WC gives WMoB4 in P-3m1 (+2.4% biaxial strain in the (0001) plane) a density of electronic states g(E) within roughly 0.4 eV on either side of the Fermi level of 0.283 states/eV per atom. PET-OMat-S (machine-learned potential) gives LiNd₂AgP₄ (lithium neodymium silver phosphide) in P4̄m2 an enthalpy of formation of -0.9 eV per atom. SCAN predicts that CsSnCl2Br in P4/mmm (+1% biaxial strain in the (001) plane) has an atomic volume of 37 Å3/atom. DFT (PBEsol) predicts that PdH (palladium hydride) in Fm3̄m (-0.8% biaxial strain in the (001) plane) has an atomic volume of 8 Å3/atom. Experimentally, unstrained PdH (Fm-3m) has a volume of 8.52 Å³/atom (diffraction).